Calculations on BaSn$_2$ (space group Pnma, #62) with PET-OMAD-S (machine-learned potential) yield a V/N of 34.8 Å^3/atom. Measurements on BaSn2 (P-3m1) find a volume of 34.65 Å³/atom (293 K, diffraction).

With HSEsol+SOC, we obtain for NbTa3 (space group P42/mmc) (on the lattice of NbW3) a calculated band gap of 0.00 eV.

With HSE06, we obtain for Mg$_2$AgHg$_3$ (space group R-3m, #166) a calculated band gap of 0.00 eV.

Calculations on ZrNb2CN2 (space group I4mm) with HSE06 yield a density of states within about 0.2 eV of the Fermi energy of 0.267 states/eV per atom.